compound  space group  system  functional  remark  net magnetic moment [μB per atom]  measured
scandium cobalt chromium oxide Sc2CoCrO6  R-3  -  HSE06  -  0.3  -
CrMoO6  P4/mmm  on the lattice of WMoO6  r2SCAN  -  0.0  -
potassium chromium fluoride KCr2F7  Cmmm  -  HSE06  not the ground state  0.6  -
Pt-Ni compound Pt7Ni  Fm-3m  -2% [111] uniaxial strain  mBEEF  -  0.3  -
strontium vanadium manganese phosphide SrVMnP2  I-4m2  -  r2SCAN  doubtful  0.4  -
L10 NiPt  -  applied [001]–[100] shear of +4.5%  v2-sregTM  -  0.6  unstrained Ni0.5Pt0.5 (alloy, Fm-3m): saturation moment per atom 0.22 μB (average moment per atom)
Ba-Co-Cu compound BaCoCu2  R-3m  -  HISS  doubtful: the cell isn't fully relaxed  0.5  -
chromium iron silicide CrFe2Si3  Cmmm  -  r2SCAN  -  0.9  -
LaNiNb2O7Cl  P4/mmm  -  PBEsol  -  0.0  -
Ru-Co-Pt-Ni compound RuCo3Pt2Ni2  P-4m2  external pressure of 4 GPa  r2SCAN  -  1.3  -
Ca3Mn2O7  I4/mmm  -  PBEsol+SOC  not the ground state  0.5  -
Mn-Co-Pt-Ni compound Mn2Co3Pt2Ni  I-4m2  -  HSE12  -  1.9  -
TaCo  Pm-3m  -  r2SCAN+SOC  not the ground state  0.9  -
NbMn2Ga  Fm-3m  spins alternating (110) planes  MVS  -  0.0  -
RbVOI4  C2/m  -  TASK  -  0.1  -
W-Ir-Co compound WIr2Co  Ama2  -  rVV10+SOC  -  0.1  -
strontium europium palladium arsenide SrEuPd2As2  Imm2  -  r2SCAN  -  1.1  -
Ir-Pt-Ni compound IrPt4Ni3  I4/mmm  -  LDA  -  0.2  -
uranium cobalt germanide UCo2Ge2  I4/mmm  -  r2SCAN  -  0.8  -
CoNi2In  P4/mmm  -  MS-B86bl  -  0.6  -
ordered FrNiBr1.5Cl1.5  R-3m  at the lattice parameters of Fr2Pd2Br3Cl3  PBEsol  -  0.1  -
thallium nickel aluminum fluoride TlNiAlF6  P312  -  r2SCAN  -  0.2  -
antiperovskite Mn4N  -  -  LDA  -  0.3  saturation moment per atom 0.22 μB
CuP2MoSe6  C2  -  rev-vdW-DF2  -  0.3  -